DFT results

Crystal & Space group & Theory & Result & measured \\
\hline
hexagonal tin dioxide & P6$_{3}$/mmc, hexagonal & MACE-MPA-0 (machine-learned potential) & cell volume per atom 30.0 A^3/atom & SnO2 (P42/mnm): volume = 11.97 Å³/atom (diffraction) \\
tetragonal Ru$_{2}$Cu & P4/mmm, tetragonal & GGA-PBEsol & formation enthalpy 1.14 eV atom⁻¹ & - \\